DFT results

PET-MAD-S 1.6 (machine-learned potential) predicts that GeSiO4 in P21 has a volume of 15 Å³ per atom. PET-OMat-S (machine-learned potential) gives hexagonal KMgAs in P6_3mc, hexagonal a volume of 34 Å³ per atom. MACE-MPA-0 (machine-learned potential) predicts that tetragonal gallium niobate in I-4m2, tetragonal has a volume of 13 Å³ per atom. When GaNbO4 (C2) is measured, the volume is 12.59 Å³/atom (diffraction). PET-OMAD-S (machine-learned potential) predicts that trigonal In2AlP3 in P-3m1, trigonal has a volume of 19 Å³ per atom. DFT (PBE) predicts that tetragonal Fe4Co in I4/m, tetragonal has a volume of 12 Å³ per atom. DFT (PBEsol) gives hcp Al in P63/mmc a volume of 16 Å³ per atom. As measured, Al (Fm-3m) has a volume of 16.60 Å³/atom (diffraction). PBEsol+D3(BJ) predicts that cubic MgZnIn4S8 in F-43m, cubic has a volume of 21 Å³ per atom. PBEsol+U gives rhombohedral MgGeTi2O6 in R3, rhombohedral a volume of 11 Å³ per atom. DFT (PBEsol) gives trigonal ScInGa2O6 in P-3m1, trigonal a volume of 11 Å³ per atom. PET-MAD-S 1.6 (machine-learned potential) predicts that orthorhombic calcium orthostannate in Pbam, orthorhombic has a volume of 13 Å³ per atom. Experiment gives Ca2SnO4 (Pbam) a volume of 13.02 Å³/atom (diffraction). DFT (PBEsol) predicts that gallium(III) nitride has a volume of 11 Å³ per atom. Experiment gives it a volume of 11.52 Å³/atom (diffraction). r2SCAN meta-GGA predicts that ZrO2 in P42/nmc has a volume of 11 Å³ per atom. As measured, ZrO2 (P42/nmc) has a volume of 11.16 Å³/atom (diffraction).